In experiments on unstrained CdCr2S4 (spinel, Fd-3m), the optical gap is 1.57 eV (optical measurements). When spinel CdCr2S4 (Fd-3m) (+0.5% biaxial strain in the (001) plane) is calculated with HSE06, the calculated band gap is 1.96 eV. We ran AM05 on HfZrO4 (hafnium zirconium oxide) (P-4m2) and found that its formation energy is -3.42 eV per atom. When CdZnTe2 (P3m1) is calculated with bond-order (force field), the volume is 30.7 Å³ per atom. When antiperovskite Sc3InC (Pm-3m) is calculated with RPBE, the formation energy is -0.70 eV per atom. Experiment gives unstrained SiO2 (P3221) a volume of 12.58 Å³/atom (298 K, diffraction). We ran BKS (force field) on alpha-quartz SiO2 (uniaxial strain ε = +0.75% along [0001]) and found that its volume is 12.8 Å³ per atom. When ZrSn3S8 (zirconium tin sulfide) (P-3m1) is calculated with rVV10, the lowest optical phonon at the zone centre (negative if imaginary) is 19.84 cm⁻¹. When LiOs2CuO6 (lithium osmium copper oxide) (R32) is calculated with MACE-MPA-0 (machine-learned potential), the elastic constant C44 is 95.46 GPa, the Poisson's ratio (Hill average) is 0.346, the longitudinal speed of sound in a polycrystal is 5.640 km/s, the transverse speed of sound in a polycrystal is 2.737 km/s and the elastic Debye temperature is 421.5 K. When the Ag-Pb-Sn compound AgPbSn (Fmmm) is calculated with r2SCAN+rVV10 (remark: doubtful: it includes the strain energy of another functional's geometry), the formation energy is 0.06 eV per atom.